How well do first-principles methods describe KAuO2 (Pmmm)?

Volume: calculated: rev-vdW-DF2 15.94 Å³/atom; HSE 16.3 Å³/atom; GGA-PBE 16.97 Å³/atom; r²SCAN 15.87 Å³/atom; r²SCAN+rVV10 15.38 Å³/atom; r²SCANh 15.75 Å³/atom | expt.: 15.75 Å³/atom (diffraction)
Density: calculated: rev-vdW-DF2 6.98 g/cm³; GGA-PBE 6.56 g/cm³; r²SCANh 7.07 g/cm³; HSE 6.83 g/cm³; r²SCAN+rVV10 7.23 g/cm³; r²SCAN 7.01 g/cm³ | expt.: 7.06 g/cm³ (X-ray powder diffraction)